DFT results

DFT-PBEsol gives a neutral vacant Li site (Va<sub>Li</sub>) (2-fold site) in α-trilithium nitride (32-atom cell) a largest spin moment on one atom of 0.298 μB.

DFT-r2SCAN gives HfZr<sub>4</sub>O<sub>10</sub> in #87 (remark: doubtful) a hole mass (harmonic mean over directions) of 0.711 m_e.

r2SCAN+rVV10 gives the (10-10) facet of In<sub>6</sub>P<sub>3</sub>SbAs<sub>2</sub> in #157 (12.8 Å film) a theoretical band gap of 1.19 eV.

DFT-PBEsol predicts that the (111) surface of L12 MnZn3 in Pm-3m (8.8 Å film) (remark: not the ground state) has a net magnetic moment of 0.87 μB per atom.

DFT (LDA) predicts that YSc2Al2N5 in Immm (remark: doubtful: it includes the strain energy of another functional's geometry) has a formation energy of -1.98 eV per atom.

WC predicts that a neutral vacant O site (Va<sub>O</sub>) (site 2 of 2) in SnSiO<sub>4</sub> in #20 (24-atom cell, from the pure elements) (remark: doubtful: it includes the strain energy of another functional's geometry) has a formation energy of 3.42 eV.

DFT-r2SCAN predicts that FeCoB2 in Pmc21 has a density of states within about 0.2 eV of the Fermi level of 0.359 states/eV per atom, a spin polarisation near the Fermi level of -45.24 % and a largest spin moment on one atom of 1.522 μB.

rev-vdW-DF2 gives an ultrathin sheet of orpiment (arsenious sulfide) (2 layers) an electron affinity of 4.19 eV.

PBEsol+D3 gives an ultrathin sheet of In<sub>2</sub>SeS in #164 (3 layers) (remark: doubtful) an ionization potential of 5.65 eV.

DFT-PBEsol gives the (010) surface of HfTiSiGe in Pm (16.5 Å film) a mean distance to the nearest neighbour of 2.537 Å, a distance between the film's outermost nuclei of 15.14 Å and a shortest distance between two atoms of 2.440 Å.

DFT-PBE gives Ge<sub>4</sub>Te<sub>3</sub>S in #221 a formation energy of -0.04 eV per atom.

DFT-PBEsol gives the (100) facet of V<sub>2</sub>Al<sub>5</sub> in #127 (13.4 Å film) a surface energy of 2.15 J/m².

PBE+D3 predicts that the (110) surface of tetragonal SiS2 in I-42d (7.6 Å film) (remark: doubtful: it includes the strain energy of another functional's geometry) has a surface energy of 0.70 J/m².

SevenNet-0 (machine-learned potential) predicts that the (001) facet of columbium (Nb) (13.2 Å film) has a surface energy of 2.64 J/m². Experiment gives Nb (Im-3m) a mean surface energy of 2.1 J/m² (high temperature, printed temperature unit doubtful).

HSE06@PBE gives a neutral Y vacancy in M'-YTaO4 in P2/c (24-atom cell) a theoretical widest gap near the Fermi level of 3.386 eV, a theoretical gap between filled and empty levels of 0.951 eV, a net spin moment of the cell of 3 μB and a largest spin moment on one atom of 0.311 μB. Experimentally, YTaO4 (P2/c) has an optical gap of 5.1 eV (at an unstated temperature, from absorption and luminescence, on a powder).

DFT (LDA) gives In<sub>3</sub>GaBr<sub>3</sub> in #221 (remark: doubtful) a density of states within about 0.4 eV of the Fermi level of 0.278 states/eV per atom.